Calculated properties

IrCu3 (P-6m2) was studied in HSE06, where its min. optical phonon freq. at Γ (imag. as negative) equals 62.81 cm⁻¹. Within r2SCAN, VW2CN2 (C2) (P = 15 GPa) is found to have a unit-cell parameter a of 6.175 Å, a length of lattice vector b of 4.863 Å, a c-axis length of 3.922 Å, a crystal density of 13.53 g cm⁻³, a mean NN distance of 2.109 Å and a d_min(C–first shell) of 2.113 Å. Within PBEsol, Ga5P2As3 (I-4m2) (remark: without LO-TO splitting) is found to have a highest phonon wavenumber at q = 0 (without LO–TO splitting) of 355 cm⁻¹. CuAu-ordered copper indium sulfide (+3% isotropic strain within the (110) plane) was studied in r2SCAN, where its mean atomic volume equals 21.6 Å^3/atom. Experimentally, unstrained CuInS2 (I-42d) has a volume of 21.04 Å³/atom (diffraction). K2CaTe2 (Ibam) was studied in PET-OMAD-S+D3(BJ) (machine-learned potential), where its mean atomic volume equals 38.8 Å^3/atom. Mn2OsSi (Pmmm) was studied in PBEsol+SOC (remark: doubtful), where its near-Fermi-level density of states (DOS, window half-width ≈ 0.2 eV) equals 0.591 states/eV per atom, its largest single-site spin moment (m_max) equals 2.657 μB and its magnitude of the largest atomic orbital magnetic moment equals 0.043 μB. CdAl4As4S (R3m) (-0.5% isotropic strain within the (10-10) plane) was studied in SevenNet-l3i5 (machine-learned potential), where its strain energy E_s equals 0.412 meV atom⁻¹ and its average in-plane stress (tensile positive) equals -0.551 GPa. ZrMo2CN2 (Imm2) was studied in r2SCAN, where its calculated electronic band gap equals 0.00 eV. SrSnP2O8 (P-3) was studied in BLYP, where its mean atomic volume equals 14.0 Å^3/atom. Experimentally, SrSnP2O8 (C2/c) has a volume of 13.23 Å³/atom (293 K, diffraction). Within PET-OMAD-S (machine-learned potential), ZnZrF6 (zinc hexafluorozirconate) (R-3) (uniaxial strain ε = -0.8% along [0001]) is found to have a strain energy E_s of 0.338 meV atom⁻¹ and a stress along the uniaxial loading direction (positive for tension) of -0.366 GPa. CaLaRu2Sn2 (P4mm) was studied in HSE12s, where its mean atomic volume equals 24.3 Å^3/atom. wurtzite CdO (P63mc) was studied in HISS, where its mean atomic volume equals 16.0 Å^3/atom. As measured, CdO (Fm-3m) has a volume of 12.94 Å³/atom (diffraction). AgHg2InSeS3 (Cm) was studied in TPSS (remark: doubtful: it includes the strain energy of another functional's geometry), where its enthalpy of formation equals -0.23 eV per atom. Within MACE-MPA-0 (machine-learned potential), AgSbO2 (C2/c) (remark: doubtful: it relaxed to a cell whose proportions differ from the given one's by over 8%) is found to have a min. optical phonon freq. at Γ (imag. as negative) of 58.04 cm⁻¹. TaV2Pd9 (P-3m1) was studied in SevenNet-0 (machine-learned potential), where its mean atomic volume equals 15.2 Å^3/atom. NiFeS2 (P-4m2) was studied in rVV10, where its mean atomic volume equals 16.9 Å^3/atom.